When ScVO4 (scandium orthovanadate) in Cmcm is calculated with r2SCAN+D3(BJ), the atomic volume is 12.8 Å^3/atom. As measured, ScVO4 (I41/amd) has a volume of 11.79 Å³/atom (296 K, diffraction). We ran DFT-r2SCAN on TaNb2Si6 in C222 and found that its atomic volume is 14.5 Å^3/atom. When SrPbSn2O6 in R3 (+1.6% strain applied along the [0001] axis) is calculated with PBEsol+D3(BJ), the atomic volume is 14.7 Å^3/atom. When NaLi2H3I2ClBr3 in P1 is calculated with DFT-r2SCAN, the atomic volume is 27.8 Å^3/atom. We ran r2SCAN+SOC on YCu2Sn in Fm-3m and found that its atomic volume is 17.9 Å^3/atom. We ran DFT-PBEsol on TlInBi2S4 in R-3m (2/2 superlattice) and found that its atomic volume is 25.5 Å^3/atom. When ordered Cd0.25Zn0.75Se0.5Te0.5 in R3m (+1.5% strain applied along the [11-20] axis) is calculated with WC, the atomic volume is 27.2 Å^3/atom. When Ti2TaW5 in C2/m (+4.5% (001) biaxial strain) is calculated with EAM (force field), the atomic volume is 17.4 Å^3/atom. We ran DFT-r2SCAN on AgCuCdSiTe4 in I-4 (+2% (110) biaxial strain) and found that its atomic volume is 30.4 Å^3/atom. We ran GFN1-xTB (tight binding) on MoSi4C5 in P3m1 and found that its atomic volume is 11.9 Å^3/atom. When MoPt2 in Immm (-2% strain applied along the [010] axis) is calculated with DFT-PBEsol, the atomic volume is 14.8 Å^3/atom. Measurements on unstrained MoPt2 (Immm) find a volume of 15.06 Å³/atom (diffraction). When YbLu3Co8 in P-4m2 is calculated with DFT-PBEsol (remark: doubtful), the atomic volume is 14.1 Å^3/atom. We ran SOGGA on Hg2OS in Cm and found that its atomic volume is 19.9 Å^3/atom. When ordered In0.5Al0.25Ga0.25Se in P1 is calculated with DFT-PBEsol, the atomic volume is 25.8 Å^3/atom. When Ba3SiS4O in R3m is calculated with MACE-MPA-0 (machine-learned potential), the atomic volume is 28.4 Å^3/atom. When Mg2ZnCd2O5 in Imm2 is calculated with PBEsol+U, the atomic volume is 13.4 Å^3/atom.